DFT results

In experiments on ZnS (F-43m), the band gap is 3.6 eV (β, 0 K). We ran GW (G0W0 from PBE) on zinc-blende ZnS in F-43m and found that its calculated smallest valence-to-conduction band gap at the same k-point is 3.133 eV. We ran HSE06@PBE on monoclinic CdZnGa₄O₈ (cadmium zinc gallium oxide) in #12 (under biaxial strain of -0.5% in the (001) plane) and found that its calculated smallest valence-to-conduction band gap at the same k-point is 2.356 eV. When orthorhombic Sr₂ZrHfO₆ (strontium zirconium hafnium oxide) in #38 is calculated with vdW-DF, the calculated smallest valence-to-conduction band gap at the same k-point is 3.937 eV. We ran PBE+D3(BJ) on rhombohedral MgZnSi₂O₆ in #146 and found that its calculated smallest valence-to-conduction band gap at the same k-point is 4.797 eV. When Cs2AgYCl6 in Fm-3m is calculated with GLLB-SC, the calculated smallest valence-to-conduction band gap at the same k-point is 7.000 eV. When monoclinic MgCdZn₂O₄ (magnesium cadmium zinc oxide) in #6 (under biaxial strain of +3% in the (100) plane) is calculated with HSE06@PBE, the calculated smallest valence-to-conduction band gap at the same k-point is 2.339 eV. In the lab, unstrained PbO (P4/nmm) shows a smallest direct gap of 2.84 eV (300 K, optical absorption). We ran LDA on orthorhombic lead(II) oxide in #31 (at the lattice parameters of SnO) and found that its calculated smallest valence-to-conduction band gap at the same k-point is 1.581 eV. When trigonal Ge₅Si₃ in #156 is calculated with RPBE, the calculated smallest valence-to-conduction band gap at the same k-point is 0.382 eV. When rhombohedral In₆WO₁₂ (indium tungsten oxide) in #148 is calculated with SCAN, the calculated smallest valence-to-conduction band gap at the same k-point is 2.679 eV. We ran HSE06@PBE on monoclinic Li₄GeCO₆ in #5 (at 16 GPa) and found that its calculated smallest valence-to-conduction band gap at the same k-point is 6.885 eV. We ran HSE06 on rhombohedral ZnCdHfGeO₆ in #146 ((0001) plane strained biaxially by +2.25%, remaining dimensions unchanged) and found that its calculated smallest valence-to-conduction band gap at the same k-point is 3.667 eV. When monoclinic SnPbGeSiO₈ in #3 is calculated with PBEsol, the calculated smallest valence-to-conduction band gap at the same k-point is 0.976 eV. In the lab, unstrained PbI2 (P-3m1) shows a band gap of 2.4 eV. When 2H-lead iodide in #164 (under biaxial strain of -2.25% in the (0001) plane) is calculated with PBE+D3(BJ), the calculated smallest valence-to-conduction band gap at the same k-point is 2.222 eV. When monoclinic Na₂AgBi₃S₆ (sodium silver bismuth sulfide) in #12 ((001) plane strained biaxially by +1%, remaining dimensions unchanged) is calculated with HSE06 (remark: doubtful: the step to a band edge, which was taken from another method's bands, may not hold here), the calculated smallest valence-to-conduction band gap at the same k-point is 2.027 eV. In experiments on Cs2AgInBr6 (Fm-3m), the optical gap is 2.36 eV (powder, diffuse reflectance). We ran r2SCAN on double perovskite Cs2AgInBr6 in Fm-3m and found that its calculated smallest valence-to-conduction band gap at the same k-point is 0.722 eV. When Mg2Cd6S3Se5 in Cm (-2% biaxial strain in the (001) plane) is calculated with WC, the calculated smallest valence-to-conduction band gap at the same k-point is 0.974 eV.